How well do first-principles methods describe CaGaSiH (P3m1)?

Lattice constant a
- experiment: 4.091 Å (diffraction)
- calculated, DFT (PBE): 4.115 Å
- calculated, DFT (PBEsol): 4.054 Å

Lattice constant c
- experiment: 4.763 Å (diffraction)
- calculated, DFT (PBEsol): 4.623 Å
- calculated, DFT (PBE): 4.78 Å

Volume
- experiment: 17.26 Å³/atom (diffraction)
- calculated, DFT-LDA: 15.88 Å³/atom
- calculated, DFT (r2SCAN): 17.05 Å³/atom
- calculated, PET-MAD-S 1.6 (machine-learned potential): 17.01 Å³/atom
- calculated, MACE-MPA-0 (machine-learned potential): 16.88 Å³/atom
- calculated, DFT (PBE): 17.31 Å³/atom
- calculated, PET-OMat-S (machine-learned potential): 17.22 Å³/atom
- calculated, PET-OMAD-S (machine-learned potential): 16.45 Å³/atom
- calculated, DFT (PBEsol): 16.45 Å³/atom
- calculated, PBEsol+D3: 16.28 Å³/atom
- calculated, r2SCAN+rVV10: 16.83 Å³/atom
- calculated, TPSS: 17 Å³/atom
- calculated, PBE+D3: 16.86 Å³/atom